Calculated properties

* Cr3O5 (space group C2/c): r²SCAN+U largest site-resolved magnetic moment 2.24 μ_B, μ$_{0M}$ 1.18 T, unsigned degree of spin polarisation at E$_{F}$ 100 %, ferromagnetic stabilization energy relative to the lowest competing magnetic order 15 meV per magnetic atom
* LaMgSb$_{2}$ (space group P4/nmm): r²SCAN+rVV10 largest site-resolved magnetic moment 0.10 μ_B, μ$_{0M}$ 0.04 T, unsigned degree of spin polarisation at E$_{F}$ 37 %, ferromagnetic stabilization energy relative to the lowest competing magnetic order 14 meV per magnetic atom
* monoclinic lanthanum nickel manganite: r²SCAN+U largest site-resolved magnetic moment 2.73 μ_B, μ$_{0M}$ 0.50 T, ferromagnetic stabilization energy relative to the lowest competing magnetic order 30 meV per magnetic atom; vs observed: saturation moment per atom 0.425 μB (B-site ordered monoclinic double perovskite, ceramic, 10 K, SQUID-VSM magnetometry); La2NiMnO6 (double perovskite): ordered moment 3 μB (ceramic, for Mn, neutron diffraction)
* Rh$_{2}$CuH$_{2}$ (space group I4/mmm): DFT (r2SCAN) largest site-resolved magnetic moment 0.32 μ_B, μ$_{0M}$ 0.22 T, unsigned degree of spin polarisation at E$_{F}$ 47 %, ferromagnetic stabilization energy relative to the lowest competing magnetic order 8.6 meV per magnetic atom
* RhWO$_{4}$ (space group Cmmm): r²SCAN+U largest site-resolved magnetic moment 0.44 μ_B, μ$_{0M}$ 0.00 T
* Yb2Tl (space group P63/mmc): DFT (r2SCAN) (remark: the magnetic order is undecided) largest site-resolved magnetic moment 0.12 μ_B, μ$_{0M}$ 0.04 T, unsigned degree of spin polarisation at E$_{F}$ 18 %, ferromagnetic stabilization energy relative to the lowest competing magnetic order 0.2 meV per magnetic atom
* Heusler Co$_{2}$MnSn: DFT (PBE) largest site-resolved magnetic moment 3.15 μ_B, μ$_{0M}$ 1.09 T, unsigned degree of spin polarisation at E$_{F}$ 76 %, ferromagnetic stabilization energy relative to the lowest competing magnetic order 126 meV per magnetic atom; vs observed: ordered moment 3.6 μB (L2_1, for Mn); Co2MnSn (Fm-3m): saturation magnetisation 0.993 T (298 K, effective magnetisation, includes small anisotropy contribution; 100 nm film, ferromagnetic resonance)
* stannite copper manganese tin selenide: DFT (r2SCAN) largest site-resolved magnetic moment 4.26 μ_B, μ$_{0M}$ 0.00 T, ferromagnetic stabilization energy relative to the lowest competing magnetic order -13 meV per magnetic atom